DFT results

- Al2LaCu (F-43m): LDA volume 18.9 Å³ per atom
- CaMg2Bi2 (P-3m1), 2 GPa: r2SCAN volume 28.7 Å³ per atom; vs experimental value: CaMg2Bi2 (P-3m1) at ambient pressure: volume 29.76 Å³/atom (diffraction)